* Ti3Ir2NiGa3 in No. 189: MACE-MPA-0 (machine-learned potential) volume 14.7 Å³ per atom
* wurtzite cadmium(II) selenide, uniaxial strain ∥ [11-20]: -0.75%: optB86b-vdW volume 29.0 Å³ per atom [lab value: unstrained CdSe (P63mc): volume 28.05 Å³/atom (diffraction)]
* NaIn2GaF6 in No. 225: MS1 volume 15.2 Å³ per atom
* MgAg2SiS4 in I-42m, at 4 GPa: PET-OMat-S+D3(BJ) (machine-learned potential) volume 20.1 Å³ per atom
* LaPdAs2 in No. 166: TM volume 20.8 Å³ per atom
* InGaS2 in No. 11, +0.8% biaxial strain parallel to (010): HSE06 hybrid DFT volume 29.6 Å³ per atom
* Rb2AuI in No. 166: r2SCAN meta-GGA volume 46.5 Å³ per atom
* MgO2 in Pnnm: DFT (PBEsol) volume 9.6 Å³ per atom
* Sr2HfO4 in No. 55: CAM-B3LYP volume 15.0 Å³ per atom
* HP1-silicon(IV) sulfide in No. 14: HSE06+D3 volume 23.9 Å³ per atom [lab value: SiS2 (I-42d): volume 21.34 Å³/atom (diffraction)]
* Sc4S in No. 166: DFT-LDA volume 21.0 Å³ per atom
* NaLi2TaO4 in No. 12: r2SCAN+D3(BJ)-ATM volume 10.4 Å³ per atom
* Zr2AlN in No. 166: PET-OMAD-S (machine-learned potential) volume 16.1 Å³ per atom
* LaHTeSe in No. 6: rev-vdW-DF2 volume 27.4 Å³ per atom
* SrMg2InAl in No. 107: r2SCAN meta-GGA volume 26.9 Å³ per atom
* LaPt2Sn in No. 166: r2SCAN+SOC volume 22.7 Å³ per atom